First-principles data

ZrWSn2S8 in C2/m (+2.25% shear strain between [010] and [001]) was studied in DFT-r2SCAN, where its mean distance to the nearest neighbour equals 2.482 Å, its shortest distance from Sn to its first shell of neighbours equals 2.583 Å and its longest distance from Sn to its first shell of neighbours equals 2.632 Å.

Within DFT-PBE, Ti2NbMoS8 in C2/m (+1% biaxial strain in the (100) plane) is found to have a density of states within about 0.4 eV of the Fermi level of 0.473 states/eV per atom.

Within DFT-PBE, MnCoB8 in No. 10 (+1.5% biaxial strain parallel to (001)) is found to have a lattice constant a of 4.681 Å, a lattice constant b of 2.993 Å, a lattice constant c of 5.285 Å, a density of 4.493 g/cm³, a mean distance to the nearest neighbour of 1.779 Å and a shortest distance from Mn to its first shell of neighbours of 2.017 Å.

Within DFT-PBEsol, ordered Si0.5Sn0.5 in No. 187 is found to have a bulk modulus of 62 GPa.

Within r²SCAN+rVV10, MoB2 in P63/mmc (remark: without LO-TO splitting) is found to have a highest zone-center phonon frequency of 919 cm⁻¹.

ordered Ge0.75Si0.25 in No. 12 was studied in Tersoff (force field), where its lowest optical phonon at the zone centre (negative if imaginary) equals 113.8 cm⁻¹.

Within DFT (LDA), yuanjiangite (AuSn) is found to have a density of states within about 0.2 eV of the Fermi level of 0.329 states/eV per atom and a mean Fermi velocity of 11.38 10⁵ m/s.

Within DFT-PBEsol, Ta3VO10 in No. 81 is found to have a lattice constant a of 6.942 Å, a lattice constant c of 3.960 Å, a density of 6.559 g/cm³ and a mean distance to the nearest neighbour of 1.801 Å.

wurtzite CdS in P63mc was studied in r²SCANh, where its calculated band gap equals 2.16 eV. In experiments on it, the band gap is 2.4 eV (295 K).

Within DFT-PBEsol, FeNi in No. 166 is found to have a lattice constant a of 2.472 Å, a lattice constant c of 12.21 Å, a density of 8.830 g/cm³, a mean distance to the nearest neighbour of 2.472 Å and a shortest distance from Ni to another atom of 2.472 Å. Experimentally, FeNi (tetrataenite, P4/mmm) has a density of 8.275 g/cm³ (calculated from cell).

tetragonal perovskite barium metatitanate (+0.8% biaxial strain parallel to (100)) was studied in DFT-PBEsol, where its lowest optical phonon at the zone centre (negative if imaginary) equals -157.6 cm⁻¹.

A sheet of GeTaVS6 was studied in DFT (LDA), where its formation energy equals -0.77 eV per atom.

BaSr2Cl6 in No. 174 was studied in DFT-r2SCAN, where its mean electron effective mass equals 0.60 electron masses.

A two-dimensional crystal of ordered W0.5Mo0.5S1.25Se0.75 (in-plane uniaxial ε = +1.2%, ⊥ shortest lattice translation) was studied in DFT-r2SCAN, where its lattice constant a equals 3.226 Å, its lattice constant b equals 11.33 Å, its mean distance to the nearest neighbour equals 2.439 Å, its height between the outermost atoms equals 3.296 Å, its shortest distance from Se to its first shell of neighbours equals 2.523 Å and its longest distance from Se to its first shell of neighbours equals 2.545 Å.

AlCo in No. 221 (same cell size and shape as SiCo) was studied in DFT-PBEsol, where its mean distance to the nearest neighbour equals 2.384 Å and its mean distance from the Al site to its 8 nearest neighbours equals 2.384 Å.

CsCl-type TiRu (at p = 3 GPa) was studied in DFT-PBE, where its volume equals 14.5 Å³ per atom. When TiRu (Pm-3m) at ambient pressure is measured, the volume is 14.42 Å³/atom (diffraction).

Within r²SCAN+rVV10, Au4NBr in P-43m is found to have a bulk modulus of 76 GPa.

Within TPSS, TiSi3O8 in No. 143 is found to have a calculated smallest direct gap of 4.508 eV.

CdBeSeTe in No. 156 was studied in DFT-PBEsol (remark: doubtful: it includes the strain energy of another functional's geometry), where its formation energy equals -0.38 eV per atom.

LiAuCl2 in P3m1 was studied in PBE0, where its calculated band gap equals 2.89 eV.

magnesium tin nitride (MgSnN2) in No. 160 (same cell size and shape as MgGeN2) was studied in DFT-PBEsol, where its mean distance to the nearest neighbour equals 1.951 Å and its mean distance from the Sn site to its first shell of neighbours equals 1.934 Å.

Within SevenNet-0 (machine-learned potential), Mg2STe in P3m1 is found to have an elastic constant C44 of 13.63 GPa, a Poisson's ratio (Hill average) of 0.330, a longitudinal speed of sound in a polycrystal of 4.544 km/s, a transverse speed of sound in a polycrystal of 2.291 km/s and an elastic Debye temperature of 250.6 K.

zinc blende aluminium antimonide (+1% [111] uniaxial strain, lateral dimensions fixed) was studied in DFT-PBEsol (remark: doubtful: the k-points may have missed a band edge, or a crossing of bands), where its mean electron effective mass equals 0.34 electron masses. When unstrained AlSb (zincblende, F-43m) is measured, the electron mass is 0.39 m_e (X minimum).

Within DFT-PBEsol, BVO4 in No. 82 (uniaxially strained by +1.6% along [110]) is found to have a lowest optical phonon at the zone centre (negative if imaginary) of 63.58 cm⁻¹, a mean electronic relative permittivity of 3.527 and a long-wavelength refractive index (mean over directions) of 1.878.

Within PBE+U, GdFe4Al in No. 191 is found to have a volume of 15.1 Å³ per atom.

Within DFT-PBE, Cu3Al5 in No. 6 (-1.2% biaxial strain parallel to (001)) is found to have a density of states within about 0.2 eV of the Fermi level of 0.293 states/eV per atom, an energy relative to the unstrained cell of 2.307 meV/atom and a mean in-plane stress, positive in tension of -2.066 GPa.

Within DFT-PBE, Hf3ZrO8 in P1 (+1.5% biaxial strain in the (001) plane) is found to have a calculated smallest direct gap of 4.307 eV.

Within DFT-PBE, ordered Ba0.5Ca0.5TiO3 in No. 99 is found to have a lattice constant a of 3.901 Å, a lattice constant c of 8.553 Å, a density of 4.708 g/cm³, a mean distance to the nearest neighbour of 2.032 Å, a shortest distance from Ca to its first shell of neighbours of 2.477 Å and a longest distance from Ca to its first shell of neighbours of 2.788 Å.

Zn2GeSiN4 in Pc (-1.2% uniaxial strain along [001]) was studied in DFT-PBEsol, where its calculated band gap equals 2.58 eV.

Within LAK, In2YAlN4 in I-4 is found to have a mean electron effective mass of 0.29 electron masses.

alpha-argentic fluoride in No. 61 was studied in optB88-vdW (remark: doubtful: the cell may not be fully relaxed), where its density of states within about 0.4 eV of the Fermi level equals 0.569 states/eV per atom.

HfNb3O8 in No. 71 (-2.4% biaxial strain parallel to (001)) was studied in MACE-MPA-0 (machine-learned potential), where its volume equals 12.0 Å³ per atom.